First-principles data

Z-phase TaCrN, -1.5% biaxial strain parallel to (001) | PBEsol | V/N: 11 Å³/atom
cubic potassium auride in Fm-3m, No. 225 | PBEsol | V/N: 36 Å³/atom
monoclinic Mg6Ga3Si2Ge in C2, No. 5 | r2SCAN | V/N: 19 Å³/atom
monoclinic HfNbSi2O7 in C2, No. 5 | AM05 | V/N: 12 Å³/atom
L12 CrPt3 in Pm-3m | rVV10 | V/N: 15 Å³/atom [measured: volume 14.52 Å³/atom (diffraction)]
SnMo3S5Te3 in P3m1 | r2SCAN+D3(BJ) | V/N: 22 Å³/atom
trigonal In4Bi in P-3m1, No. 164 | HSE06 | V/N: 28 Å³/atom
monoclinic PbFe2I6 in C2/m, No. 12 | optB88-vdW | V/N: 36 Å³/atom
orthorhombic SrSn3Se4 in Cmmm, No. 65 | r2SCAN-L | V/N: 29 Å³/atom
trigonal SrCuO6I in P312, No. 149, under uniaxial strain of -0.75% in the [1-100] direction | r2SCAN | V/N: 14 Å³/atom
orthorhombic NbTiAl in Imma, No. 74 | r2SCAN | V/N: 17 Å³/atom
orthorhombic SrAg2GaAl in Imm2, No. 44 | r2SCAN+D3(BJ) | V/N: 22 Å³/atom